Simulation summary

1. CaHe2TiF6 [Fm-3m, cubic]: PET-MAD-S 1.6 (machine-learned potential) ΔH_f -3.09 eV atom⁻¹
2. Na4H2O2BrCl [Pm, monoclinic]: SevenNet-0 (machine-learned potential) volume 16.7 Å³/atom
3. CdGaAsSe [R3m]: DFT-HSE06 lowest ω_opt(Γ) (< 0 if imaginary) 47.83 cm⁻¹
4. ZnPt2Fe [P4/mmm, tetragonal]: DFT-HSE06 volume 14.3 Å³/atom
5. Zn2La [P6/mmm, hexagonal]: DFT-PBEsol volume 21.5 Å³/atom; vs experiment: Zn2La (Imma): volume = 23.00 Å³/atom (diffraction)
6. BaCsAs [P4/nmm, tetragonal]: HLE16 calculated band gap 1.97 eV
7. Hg3Se2Te [P3m1]: WC calculated band gap 0.00 eV
8. ZrRu [R-3m, rhombohedral]: PET-OMAD-S (machine-learned potential) polycrystalline shear modulus in the Voigt-Reuss-Hill approximation 77.20 GPa, E_Hill 203.2 GPa, elastic tensor component C11 331.9 GPa, elastic tensor component C12 109.8 GPa, elastic tensor component C44 60.30 GPa, max. Γ phonon freq. (computed cell) 212.2 cm⁻¹
9. Sb2S2Se [R-3m]: r²SCAN+rVV10 ΔH_f -0.27 eV atom⁻¹
10. SrHOBr [P3m1, trigonal]: HSE06+BSE real part of the complex refractive index at 589 nm with excitonic effects 1.911
11. ordered Cd0.6Zn0.4Se0.2Te0.8 [R3m, rhombohedral]: TASK calculated band gap 1.73 eV
12. NaHgSbTe4 [I-4]: DFT-r2SCAN density ρ 5.013 g/cm3, mean nearest-neighbour distance 2.805 Å, cell parameter a 7.196 Å, c 10.95 Å, ⟨d_NN⟩ (Te site, 3-fold coordination) 2.893 Å
13. Na2SiS3 [Cmc21]: DFT-PBEsol aggregate shear-wave velocity V_S 2.416 km/s, Debye temperature from elastic constants 280.8 K
14. NiAs-type TiS, (10-10) in-plane biaxial strain of -1.6%: HISS lowest ω_opt(Γ) (< 0 if imaginary) 269.8 cm⁻¹
15. Mo2Si3C5 [R3m, rhombohedral], (0001) in-plane biaxial strain of +2%: DFT-HSE06 mean density of states in a window of roughly ±0.2 eV centred on E_F 0.223 states/eV per atom, strain energy 12.57 meV atom⁻¹, average in-plane stress (tensile positive) 9.094 GPa
16. Al3NiW2 [R-3m, rhombohedral], uniaxial ε_[0001] = -4.5%, ε_⊥ = 0: DFT-HSE06 lowest ω_opt(Γ) (< 0 if imaginary) 119.5 cm⁻¹